Computed values

At the LDA level, tetragonal Al2CoRu (P4mm) shows a density of electronic states g(E) within roughly 0.4 eV on either side of the Fermi level of 0.612 states/eV per atom.

According to HSE06, orthorhombic NbLaO4 (Cmc21) has a mean atomic volume of 13.6 A^3/atom. When NbLaO4 (C2/c) is measured, the volume is 13.85 Å³/atom (diffraction).

According to HSEsol, the (10-10) surface of CrFe3Sb4 (P-3m1) (6.8 Å film) has a net spin moment of 1.51 μ_B/atom.

At the PBEsol level, tetragonal CdCsAs (P4/nmm) shows a calculated minimum direct band gap of 0.231 eV.